Computed values

SCAN predicts that Au2CoAl (space group #156) (under 2.5 GPa pressure) has a density of electronic states g(E) within roughly 0.2 eV on either side of the Fermi level of 0.452 states/eV per atom, an average band velocity magnitude at EF of 4.780 10⁵ m/s, a spin polarization ratio near the Fermi energy of -26.64 % and a maximum spin magnetic moment on a single atom of 1.550 μ_B.
DFT-r2SCAN gives CuAl5 (space group #164) (uniaxial strain ε = -1.5% along [0001]) (remark: doubtful) an E_strained − E_unstrained of 2.282 meV per atom.
DFT-PBE gives YTiO3 (space group #221) an atomic volume of 11.7 A^3/atom. In experiments on YTiO3 (Pnma), the volume is 11.47 Å³/atom (127 K, diffraction).
DFT (LDA) gives LiHgP (space group #216) (remark: doubtful: the k-mesh, or the interpolation on it, may be too coarse; without LO-TO splitting) a highest-frequency Γ mode without LO–TO splitting of 270 1/cm.
TPSS gives body-centered cubic Ag a density of electronic states g(E) within roughly 0.2 eV on either side of the Fermi level of 0.270 states/eV per atom and an average band velocity magnitude at EF of 14.00 10⁵ m/s.
DFT-PBEsol predicts that Ge5Si7 (space group #8) has a formation energy of 0.02 eV per atom.
DFT-PBE predicts that NiCu2Zn (space group #123) has a cell length a of 3.601 Å, a cell length c of 3.706 Å, a theoretical density of 8.676 g/cm³ and an avg. NN distance rNN of 2.547 Å. In experiments on it, a = 3.635, c = 3.635 Å.
optB88-vdW gives MgIrP2 (space group R3m) a density of electronic states g(E) within roughly 0.2 eV on either side of the Fermi level of 0.499 states/eV per atom and an average band velocity magnitude at EF of 4.936 10⁵ m/s.
DFT-r2SCAN gives GaAlPSb (space group #25) (biaxially strained by +2% in the (010) plane, cell otherwise fixed) a calculated bandgap energy of 0.37 eV.
LDA+U gives rutile-type MnF2 a magnetic moment per atom of 0.00 Bohr magnetons per atom.
DFT-r2SCAN gives MgScSe2I (space group #119) (remark: without LO-TO splitting) a highest-frequency Γ mode without LO–TO splitting of 292 1/cm.
DFT-PBEsol predicts that Mn2SiO4 (space group Fd-3m) (on the lattice of Co2SiO4) has an avg. NN distance rNN of 1.765 Å and a Mn-site bond length averaged over the 6 nearest neighbours of 2.088 Å.
DFT-PBE predicts that omega-Ti (ε_biax = +1% in the (10-10) plane) has a cell length c of 2.860 Å, a theoretical density of 4.575 g/cm³, an avg. NN distance rNN of 2.702 Å, a shortest Ti nearest-neighbour distance of 2.624 Å, a longest center-to-vertex distance in the Ti coordination polyhedron of 3.019 Å and a strain perpendicular to the (10-10) plane of -0.660 %. In experiments on unstrained Ti (α, hexagonal close-packed, P63/mmc), the density is 4.51 g/cm³ (298 K). In experiments on unstrained Ti (ω, hexagonal, P6/mmm), a = 4.625, c = 2.813 Å (298 K).
revPBE gives Ni3Sn3Bi (space group #8) a density of electronic states g(E) within roughly 0.2 eV on either side of the Fermi level of 0.495 states/eV per atom.
Tersoff (force field) gives Ge5Si9 (space group #160) a lowest zone-center optical phonon frequency (negative if imaginary) of 51.96 1/cm.
HSE06@PBE predicts that double perovskite Ba2LuSbO6 has a calculated smallest direct gap of 5.408 eV.